DFT results

Crystal; Symmetry; Case; Method; Result; experimental value
Zr27AsTe26; P-6m2; -; r²SCAN; formation energy per atom -1.05 eV per atom; -
CaAcAl (10-12); P6_3/mmc; -; r²SCAN; work function 3.09 eV; -
Eu2MgGa3; Cm; -; r²SCAN; "ρ 6.34 g cm⁻³; energy relative to competing phases 21 meV/atom; cohesive energy 2.94 eV per atom; N(EF) 0.62 per eV per atom"; -
B2 MnZn; Pm-3m; double counting: fixed, kelvin: 600; r2SCAN+DMFT at 600 K with a fixed double counting, paramagnetic; DMFT spectral gap in the paramagnetic state 0.0 eV; -
ZrTa2N; P4/nmm; -; PBEsol; formation energy per atom -0.94 eV per atom; -
HfTaSe; P4/nmm; -; r²SCAN; volume per atom 20.6 A^3/atom; -
CaSb2O4 (100); C2/m; -; HSE06, as a correction to r2SCAN+rVV10; "ionization energy of the lowest-energy surface (HSE06) 5.55 eV; HSE06 electron affinity 1.88 eV"; -
Ba4In2Te2Se5; P4/mbm; neutral Se vacancy; r2SCAN+rVV10; net moment change per monovacancy (ΔM_vac) 0.00 Bohr magnetons; -
Y3W(PO4)4; P1; -; r²SCAN; volume per atom 11.4 A^3/atom; -
AgPS; Pnma; -; the study of doping limits (r2SCAN, against HSE06's band edges); "E_CBM − E_pin for n-type doping 0.06 eV; p-type Fermi-level pinning energy above the valence-band maximum -0.71 eV; doping limit (lesser of n-type and p-type) -0.71 eV"; -
SrGaP; Pnma; -; r²SCAN; volume per atom 24.3 A^3/atom; -
HgCd2Se3; Cc; -; r2SCAN with spin-orbit coupling; "overall uniaxial spin fraction at the valence band maximum in r²SCAN 74 %; CB-edge spin splitting Δc from r2SCAN 0.000 meV; linear-in-k spin-splitting parameter of the conduction band edge from r²SCAN 0.05 eV Å; relative weight of the Rashba component in the r2SCAN conduction-band-edge spin texture 7 %; fraction of the CBM spin texture along a single axis (r2SCAN) 71 %; overall proportion of CBM spin polarization along one axis from r2SCAN 71 %"; -
Ge2TeS; P21/m; -; r²SCAN; volume per atom 25.2 A^3/atom; -
CsFeF3; C2/c; -; r2SCAN+U; "ρ 5.00 g cm⁻³; energy relative to competing phases -18 meV/atom"; -
Cu2HgGeSeS3; Cm; Cr_Cu defect; r2SCAN, against HSE06's band edges; "donor transition level below the conduction band minimum 0.09 eV; ionisation energy of the defect's deepest level with respect to the closer band edge 0.32 eV"; -
Mg4Ti5SnO16 (010); Cm; -; r²SCAN; surface energy σ 1.39 J/m^2; -
CuCdGaS3; Cm; -; an optimally tuned hybrid (PBE-based); "tuned fraction of short-range exact exchange 26.2 %; spread of the WF selected for tuning 0.79 Å²"; -
TaNbO5; Pnma; -; HSE06; "calculated minimum direct band gap 3.94 eV; bandgap calculated with spin–orbit coupling (SOC) 3.93 eV"; -
In2TeS4; I4/m; -; r²SCAN; B0 21 GPa; -
Cu13Ge2; P-1; -; r²SCAN; "ρ 9.02 g cm⁻³; energy relative to competing phases 20 meV/atom; cohesive energy 3.87 eV per atom; N(EF) 0.26 per eV per atom"; -
NaGdI4; P2/c; -; r²SCAN; "largest atom-resolved magnetic moment 7.00 Bohr magnetons; saturation magnetization 0.00 T; energy of the lowest non-ferromagnetic order relative to the ferromagnetic state -1 meV per magnetic atom"; -
La3SnO6; R-3; O_i defect; r2SCAN, against HSE06's band edges; "acceptor ionization energy 1.41 eV; ionisation energy of the defect's deepest level with respect to the closer band edge 1.41 eV"; -
Pb6Se5; C2/m; -; r2SCAN+rVV10; net magnetic moment μ 0.00 μB/atom; -
B3 ZnO; -; -; HSE06; volume per atom 11.9 A^3/atom; ZnO (P63mc): volume 11.80 Å³/atom (diffraction)